First-principles data

yttrium oxytungstate (P2_12_12_1)
functional: G0W0 with the Bethe-Salpeter equation (from r2SCAN)
calculated optical gap by G0W0 and the Bethe-Salpeter equation: 4.16 eV
energy of the lowest direct exciton by G0W0 and the Bethe-Salpeter equation: 4.22 eV
calculated binding energy of the exciton that the optical gap counts: 1.12 eV

GaOF (P41212)
functional: G0W0 with the Bethe-Salpeter equation (from r2SCAN)
calculated optical gap by G0W0 and the Bethe-Salpeter equation: 5.46 eV
energy of the lowest direct exciton by G0W0 and the Bethe-Salpeter equation: 5.46 eV
calculated binding energy of the exciton that the optical gap counts: 0.49 eV

GaAlO3 (R32)
functional: G0W0 with the Bethe-Salpeter equation (from r2SCAN)
remark: estimated for the indirect exciton, with the direct one at 6.85 eV
calculated optical gap by G0W0 and the Bethe-Salpeter equation: 6.69 eV
experimental value: GaAlO3 (alloy, R-3c): band gap = 6.45 eV (film, XPS energy-loss onset)

NaTlS3 (Cm)
functional: G0W0 with the Bethe-Salpeter equation (from r2SCAN)
remark: estimated for the indirect exciton, with the direct one at 2.21 eV
calculated optical gap by G0W0 and the Bethe-Salpeter equation: 2.00 eV

SrB2Se4 (I422)
functional: G0W0 with the Bethe-Salpeter equation (from r2SCAN)
remark: estimated for the indirect exciton, with the direct one at 3.22 eV
calculated optical gap by G0W0 and the Bethe-Salpeter equation: 2.93 eV

Hf3SnO8 (P2)
functional: G0W0 with the Bethe-Salpeter equation (from r2SCAN)
remark: estimated for the indirect exciton, with the direct one at 5.58 eV
calculated optical gap by G0W0 and the Bethe-Salpeter equation: 5.44 eV

CaBeO2 (P3_121)
functional: G0W0 with the Bethe-Salpeter equation (from r2SCAN)
remark: estimated for the indirect exciton, with the direct one at 7.43 eV
calculated optical gap by G0W0 and the Bethe-Salpeter equation: 7.20 eV

magnesium hafnate (R-3)
functional: G0W0 with the Bethe-Salpeter equation (from r2SCAN)
calculated optical gap by G0W0 and the Bethe-Salpeter equation: 6.65 eV
energy of the lowest direct exciton by G0W0 and the Bethe-Salpeter equation: 6.65 eV
calculated binding energy of the exciton that the optical gap counts: 0.98 eV